tetragonal CsAuI3 perovskite: theory against experiment

Volume. Calculations give 44.74 Å³/atom with PBE0, 40.48 Å³/atom with r2SCAN+rVV10, 42.01 Å³/atom with revTPSS, 41.06 Å³/atom with revPBE+D3, 51.97 Å³/atom with BLYP, 44.65 Å³/atom with HSE06, 37.15 Å³/atom with LDA, 39.42 Å³/atom with HSE06+D3, 45.66 Å³/atom with MACE-MPA-0 (machine-learned potential), 43.29 Å³/atom with r2SCAN0, 44.81 Å³/atom with PBE, 51.74 Å³/atom with revPBE, 42.8 Å³/atom with r²SCAN and 39.56 Å³/atom with PBEsol. In the lab it is 41.49 Å³/atom (297 K, diffraction).

Lattice constant a. Calculations give 8.454 Å with HSE06, 8.23 Å with PBE+D3, 8.146 Å with PBEsol, 8.255 Å with revPBE+D3, 8.135 Å with HSE06+D3, 8.212 Å with HSEsol, 8.398 Å with r2SCAN0, 8.471 Å with PBE0, 8.461 Å with PBE, 8.307 Å with AM05, 8.355 Å with r²SCAN, 8.366 Å with r2SCAN-L, 8.257 Å with r2SCAN+D3 and 7.999 Å with LDA. Measurements give 8.285 Å (tetragonal distorted perovskite, single crystal, 298 K, single-crystal X-ray diffraction).

Band gap. Calculations give 0.77 eV with HSE06, 0.43 eV with mBJ, 0.85 eV with GLLB-SC, on the r2SCAN+rVV10 structure, 0.52 eV with PBEsol-1/2, on the r2SCAN+rVV10 structure, 0.75 eV with HSE06@PBE, 0.82 eV with HSE06+D3, 0.90 eV with G0W0 from HSE06, on the r2SCAN+rVV10 structure, 0.19 eV with LDA, 0.82 eV with G0W0 from PBE, on the r2SCAN+rVV10 structure, 0.92 eV with revPBE, 0.78 eV with r²SCAN, 0.33 eV with rVV10, 0.89 eV with G0W0 from r2SCAN, on the r2SCAN+rVV10 structure and 0.41 eV with PBE. In the lab it is 1.31 eV and 1.06 eV (powder, optical absorption edge).

Lattice constant c. Calculations give 12.26 Å with r²SCAN, 12.13 Å with r2SCAN+D4, 11.61 Å with LDA, 11.99 Å with r2SCAN+rVV10, 12.27 Å with r2SCANh, 12.6 Å with BEEF-vdW, 13.36 Å with RPBE, 11.92 Å with PBEsol, 12.51 Å with PBE, 12.49 Å with HSE06, 12.96 Å with B3LYP, 12.47 Å with PBE0, 12.07 Å with HSEsol and 13.21 Å with revPBE. In the lab it is 12.092 Å (tetragonal distorted perovskite, powder X-ray diffraction) and 12.085 Å (tetragonal distorted perovskite, single crystal, 298 K, single-crystal X-ray diffraction).